DFT results

Experiment gives AlPO4 (phase not stated) an optical gap of 8.1 eV. Within r2SCAN+SOC, aluminium orthophosphate (AlPO₄) (space group I-4) is found to have a r2SCAN gap with the coupling of 6.49 eV.
Within r2SCAN+SOC, TlCa2AcTe4 (space group P2/m) is found to have a r2SCAN gap with the coupling of 0.79 eV.
SrPbCl₄ (space group I4₁/amd) was studied in r2SCAN+SOC, where its r2SCAN gap with the coupling equals 3.69 eV.
In experiments on WSb2O6 (P-1), the band gap is 2.42 eV (nanostructure, UV-vis absorption edge of a suspension). Within r2SCAN+SOC, WSb₂O₆ (space group Aea2) is found to have a r2SCAN gap with the coupling of 1.96 eV.
Within r2SCAN+SOC, C₁₄H₁₈Cl₂N₂ (space group C2) is found to have a r2SCAN gap with the coupling of 4.07 eV.
Within r2SCAN+SOC, Cs₄H₂BrF (space group Imma) is found to have a r2SCAN gap with the coupling of 3.49 eV.
C₂₄H₂₀N₆O₂ (space group P-1) was studied in r2SCAN+SOC, where its r2SCAN gap with the coupling equals 1.89 eV.
Sn₂PoS₆ (space group P-31m) was studied in r2SCAN+SOC, where its r2SCAN gap with the coupling equals 1.18 eV.